DFT results

Calculations on Mo2NbSe4Te2 (P-6m2, No. 187) (uniaxially strained by +1.6% along [11-20]) with rev-vdW-DF2 yield a density of states within about 0.2 eV of the Fermi energy of 0.480 states/eV per atom, a maximum spin magnetic moment on a single atom of 0.014 μ_B, a strain energy of 0.970 meV atom⁻¹ and an applied uniaxial stress (σ > 0 for tension) of 0.526 GPa.

Calculations on ordered GaTe0.5Se0.25S0.25 (Pm, No. 6) (uniaxially strained by +1% along [010]) with mTASK yield a calculated band gap of 1.40 eV.

With rev-vdW-DF2, we obtain for ZrW2S5Te (Cm, No. 8) a volume of 20.8 Å³ per atom.

With DFT-PBEsol, we obtain for AgScCa2S4 (P2/m, No. 10) a volume of 20.3 Å³ per atom.

With DD-r2SCANH, we obtain for ordered Mg0.125Cd0.5Zn0.375S (P3m1, No. 156) (uniaxially strained by +1.6% along [0001]) a calculated band gap of 2.71 eV.

Calculations on Ta4V3 (R-3, No. 148) with PET-OMAD-S (machine-learned potential) yield an elastic stiffness constant C44 of 28.75 GPa, a polycrystalline Poisson's ratio ν (Hill average) of 0.431, a polycrystalline longitudinal sound velocity of 3.918 km s⁻¹, a shear sound speed (polycrystalline) of 1.368 km s⁻¹ and an elastic-constant Debye temperature TD of 184.9 K.

With DFT-PBEsol, we obtain for double perovskite TbKCs2Cl6 a lattice constant a of 11.11 Å, a mass density of 3.277 g/cc and a nearest-neighbor distance averaged over all atoms of 2.910 Å. Measurements on it find a = 11.16 Å (elpasolite (cubic K2NaAlF6 type), powder X-ray diffraction).

With MEAM (force field), we obtain for 3C-carborundum (+2% biaxial strain parallel to (111)) a strain energy of 11.42 meV atom⁻¹ and an average of the two in-plane principal stresses (tension taken as positive) of 8.644 GPa.

With r2SCAN+SOC, we obtain for PtCrHf2 (P4/mmm, No. 123) a magnetic moment of 0.19 μ_B/atom.

With r2SCAN+D3(BJ), we obtain for CBr2Se4 (Pna21) (at 1 GPa) a calculated smallest direct gap of 1.623 eV.

Calculations on yttrium orthotantalate (P-4m2, No. 115) with DFT-r2SCAN (remark: without LO-TO splitting) yield a top zone-centre optical mode of 675 1/cm. In the lab, YTaO4 (C2/c) shows a highest zone-centre phonon of 825 cm⁻¹ (powder, Raman at room temperature).

Calculations on Ni2UP2O10 (P-1, No. 2) with DFT-r2SCAN yield a shear sound speed (polycrystalline) of 2.890 km s⁻¹ and an elastic-constant Debye temperature TD of 416.6 K.